{"compound": "In2HgSe4", "space_group": "No. 7", "method": "r²SCAN+rVV10", "average volume per atom [Å³ per atom]": 29, "experiment": "In2HgSe4 (I-4): volume 28.00 Å³/atom (diffraction)"}
{"compound": "SnNa4Sb3", "space_group": "No. 42", "method": "r²SCAN+rVV10", "E_form [eV per atom]": -0.4}
{"compound": "YSc2Rh", "space_group": "Pnma", "method": "DFT (PBEsol)", "density ρ [g cm⁻³]": 5.23, "electronic DOS g(E_F) [per eV per atom]": 1.29}
{"compound": "SbI3", "space_group": "P63/mmc", "method": "r²SCAN+D4", "density ρ [g cm⁻³]": 4.24, "formation energy ΔE_cp relative to the most competing phases [meV per atom]": 146, "experiment": "SbI3 (R-3): density 4.92 g/cm³ (290 K)"}
{"compound": "ZnRh5Mg2B2", "space_group": "No. 127", "method": "DFT (r2SCAN)", "density ρ [g cm⁻³]": 8.54, "formation energy ΔE_cp relative to the most competing phases [meV per atom]": -74, "cohesive energy (E_coh) [eV per atom]": 5.08, "electronic DOS g(E_F) [per eV per atom]": 0.30}
{"compound": "ZnPd2Li", "space_group": "No. 225", "method": "DFT (r2SCAN)", "ρ_ph(300 K) along the best-conducting direction (r2SCAN) [uOhm cm]": 3.67, "resistivity anisotropy ρ_max/ρ_min (r2SCAN)": 1, "phonon-limited resistivity at 77 K from the Ziman formula (r2SCAN) [uOhm cm]": 0.61, "phonon-limited temperature coefficient of resistivity α (r2SCAN, 300 K) [% per K]": 0.369, "electron transport lifetime τ_tr at 300 K (Drude model, r2SCAN) [fs]": 32.7, "plasma energy ħω_p (r2SCAN) [eV]": 6.39}
{"compound": "anti-CdCl2-type Cs2O", "space_group": "R-3m", "method": "r²SCAN+rVV10", "density ρ [g cm⁻³]": 4.89, "formation energy ΔE_cp relative to the most competing phases [meV per atom]": -151, "cohesive energy (E_coh) [eV per atom]": 2.66, "experiment": "density 4.6 g/cm³ (anti-CdCl2 type, powder, directly observed, not X-ray density), cohesive energy 2.47 eV per atom (atomization enthalpy at 298 K, from measured heats, thermochemical cycle)"}
{"compound": "Rb3LuGe3O9", "space_group": "Cmcm", "method": "DFT (r2SCAN)", "total magnetic moment per atom [Bohr magnetons per atom]": 0.0}
{"compound": "RbLuO2", "space_group": "R-3m", "method": "DFT (r2SCAN)", "high-frequency relative permittivity": 3.54, "frequency of the lowest Γ-point optical mode [cm^-1]": 71, "max. Gamma-point phonon frequency (incl. LO/TO splitting) [cm^-1]": 501}
{"compound": "Fe2B3", "space_group": "No. 194", "method": "DFT (r2SCAN)", "theoretical band gap [eV]": 0.0}
{"compound": "CuSrTeF", "space_group": "No. 11", "method": "DFT (r2SCAN)", "total magnetic moment per atom [Bohr magnetons per atom]": 0.0}
{"compound": "HfInBr3F2", "space_group": "No. 8", "method": "hybrid DFT (HSE06)", "theoretical minimum direct band gap [eV]": 3.54}